compound, symmetry, method, remark, ΔEf [eV/atom], experiment
InAl3P2As2, P3m1, r2SCAN+D3(BJ), -, -0.56, -
In5NSb4, R3m, PET-OMat-S (machine-learned potential), -, 0.13, -
TlAlPAs, R3m, PBEsol+D3(BJ), -, -0.07, -
NiWO4 (nickel tungstate), P2/c, PBEsol, doubtful: it includes the strain energy of another functional's geometry, -1.68, formation enthalpy -1127 kJ/mol
MoVS2Se2, P3m1, PBEsol, doubtful: it includes the strain energy of another functional's geometry, -0.84, -
Er2Ti6Fe7In15, C2, PBE, -, 0.03, -
SrCaTi2O6, P4/mmm, LDA, doubtful: it includes the strain energy of another functional's geometry, -3.73, -
ordered In0.5Ga0.5S, P63mc, PBE+D3(BJ), -, -0.62, -
ordered WSe0.5Te1.5, P3m1, PBE, doubtful: it includes the strain energy of another functional's geometry, -0.10, -
Lu4Co7Ge6, Im-3m, PBE, -, -0.59, -
AlB2N3, P3m1, PBE, -, -0.96, -
Ga2AlNAs2, I-4m2, TPSS, -, -0.19, -
cubic perovskite LiWO3, Pm-3m, r2SCAN+D3(BJ), -, -2.21, -
GaAl2As3, Cc, PET-OMAD-S (machine-learned potential), -, -0.39, -
HgZnSTe, R3m, PET-OMat-S (machine-learned potential), -, -0.31, -
Ti2CdPb, Pmmm, r2SCAN+rVV10, -, -0.03, -